Computed values

1. ScTaCl8 in P2: DFT (LDA) V/N 24 Å³ per atom
2. RhCo in P3m1, No. 156, ordering with P3m1 symmetry, 12% of pairs unlike: DFT-PBEsol (remark: doubtful) D(E) averaged from about 0.4 eV below to about 0.4 eV above EF 1.274 states/eV per atom, energy difference ΔE with respect to the P63/mmc ordered configuration -0.880 meV per atom
3. ordered Mg0.5Zn0.5Cl2, atomically thin sheet: hybrid DFT (HSE06) CBM depth below vacuum 3.1 eV
4. MnFePtNi9 in P3m1, No. 156: MACE-MPA-0 (machine-learned potential) V/N 12 Å³ per atom
5. Mg5CuO6 in P2/m: MACE-MPA-0 (machine-learned potential) (remark: without LO-TO splitting) top zone-centre optical mode 567 cm^-1
6. WMo in R-3m: PET-OMat-S (machine-learned potential) formation energy 0.0 eV/atom
7. MnBi in P63/mmc, No. 194, at 1.5 GPa: DFT-PBEsol V/N 21 Å³ per atom; vs experiment: MnBi (P63/mmc) at ambient pressure: volume = 24.50 Å³/atom (diffraction)
8. cubic BaZrO3 in Pm-3m, No. 221, (110) biaxial strain, ε = -0.8%: PET-OMAD-S (machine-learned potential) strain energy per atom 1.780 meV per atom, average in-plane stress (tensile positive) -2.474 GPa
9. Sr2ZrRuO6 in P4/mmm: SevenNet-0 (machine-learned potential) V/N 14 Å³ per atom
10. NaAgCl2 in P3m1: PBE+SOC formation energy -1.1 eV/atom
11. ordered GaAs0.875P0.125 in P3m1, No. 156: GFN1-xTB (tight binding) (remark: without LO-TO splitting) top zone-centre optical mode 315 cm^-1
12. sinoite (Si2N2O): DFT-PBE calculated smallest valence-to-conduction band gap at the same k-point 4.880 eV
13. Ba2MnMoO6 in Fm-3m, No. 225, at 4 GPa: DFT-PBE magnetic moment 0.4 μB/atom
14. MoZrS4, atomically thin sheet: DFT-PBEsol work function Φ 6.1 eV
15. CoAg2Cu in P-6m2, +1% biaxial strain in the (0001) plane: EAM (force field) strain energy per atom 1.995 meV per atom, average in-plane stress (tensile positive) 2.145 GPa
16. ordered Sn0.125Si0.875 in Pmm2, No. 25: DFT (LDA) (remark: without LO-TO splitting) top zone-centre optical mode 507 cm^-1
17. Ta2NbSi6 in C222, No. 21, (001) biaxial strain, ε = -2%: DFT (r2SCAN) D(E) averaged from about 0.2 eV below to about 0.2 eV above EF 0.340 states/eV per atom, strain energy per atom 16.63 meV per atom, average in-plane stress (tensile positive) -9.497 GPa
18. A15 Cr3Pt, starting from the Pm-3n structure: revTPSS D(E) averaged from about 0.2 eV below to about 0.2 eV above EF 1.460 states/eV per atom, energy relative to the P63/mmc phase -9.23 meV per atom
19. Ag3Cu3SnGe in Pmm2, No. 25: DFT-PBEsol D(E) averaged from about 0.2 eV below to about 0.2 eV above EF 0.258 states/eV per atom
20. TiAl in P-6m2, +3% biaxial strain in the (0001) plane: MEAM (force field) (remark: without LO-TO splitting) top zone-centre optical mode 457 cm^-1
21. MnFe4Co3 in Cmm2, No. 35, (001) biaxial strain, ε = +1.5%: MACE-MPA-0 (machine-learned potential) strain energy per atom 5.059 meV per atom, average in-plane stress (tensile positive) 4.539 GPa
22. GdLuO3 in Pnma: PBE+U formation energy -3.9 eV/atom
23. ZrCl4 in P2/c, No. 13, -1% [100] uniaxial strain: optB88-vdW (remark: doubtful) harmonic average of the effective mass of holes over crystal directions 1.562 m₀
24. LiMn4Fe3O12 in Im-3, No. 204: PBE+U magnetic moment 0.1 μB/atom
25. VRuSb in F-43m, on the lattice of NbRuSb: HSE06+SOC calculated smallest valence-to-conduction band gap at the same k-point 1.580 eV
26. GaB2N2P in P3m1, No. 156, at 10 GPa: TASK harmonic average of the effective mass of holes over crystal directions 0.314 m₀
27. rutile-type NiF2: DFT-PBEsol V/N 11 Å³ per atom; vs experiment: volume = 11.11 Å³/atom (diffraction)
28. HgZn2SeTe2 in I-4m2, No. 119: HSE06@PBE calculated smallest valence-to-conduction band gap at the same k-point 0.834 eV
29. CoNi3Si8 in R-3m, +2% uniaxial strain along [100]: DFT (LDA) V/N 13 Å³ per atom
30. HfV2Nb2N5 in I4mm, No. 107: DFT-PBEsol D(E) averaged from about 0.2 eV below to about 0.2 eV above EF 0.587 states/eV per atom
31. MgO in Pm-3n, No. 223, (001) biaxial strain, ε = -3%: rigid-ion Morse (force field) V/N 14 Å³ per atom; vs experiment: unstrained MgO (Fm-3m): volume = 9.34 Å³/atom (diffraction)
32. W2MoO9 in Cmmm, +2% biaxial strain in the (010) plane, other dimensions held: HSE06@PBE calculated smallest valence-to-conduction band gap at the same k-point 2.478 eV